Simulation summary

According to r2SCAN, at 300 K with vibrations, the Y-Co-Al compound Y2Co3Al9 (space group No. 63) has a V(300 K) from r2SCAN with phonon contributions of 15.69 A^3/atom. Experiment gives it a volume of 15.83 Å³/atom (diffraction).
At the r2SCAN, at 300 K with vibrations level, matlockite-type SrBrF (space group P4/nmm) shows a V(300 K) from r2SCAN with phonon contributions of 22.47 A^3/atom.
According to r2SCAN, at 300 K with vibrations, BaCu2SeS (space group P4/nmm) has a V(300 K) from r2SCAN with phonon contributions of 20.77 A^3/atom.
At the r2SCAN+rVV10, at 300 K with vibrations level, europium ditelluride (space group No. 129) shows a V(300 K) from r2SCAN with phonon contributions of 31.44 A^3/atom.
According to r2SCAN, at 300 K with vibrations, SrCu2S2 (strontium copper sulfide) (space group No. 139) has a V(300 K) from r2SCAN with phonon contributions of 18.24 A^3/atom.
According to r2SCAN, at 300 K with vibrations, ordered Cs0.5K0.5MgF3 (space group No. 221) has a V(300 K) from r2SCAN with phonon contributions of 14.03 A^3/atom.
According to r2SCAN, at 300 K with vibrations, Br2 O1 Rb4 (space group No. 139) has a V(300 K) from r2SCAN with phonon contributions of 37.98 A^3/atom. Experimentally, it has a volume of 36.52 Å³/atom (diffraction).
According to r2SCAN, at 300 K with vibrations, ErGa3 (space group Pm-3m) has a V(300 K) from r2SCAN with phonon contributions of 18.88 A^3/atom. In the lab, ErGa3 (Pm-3m) shows a volume of 18.67 Å³/atom (diffraction).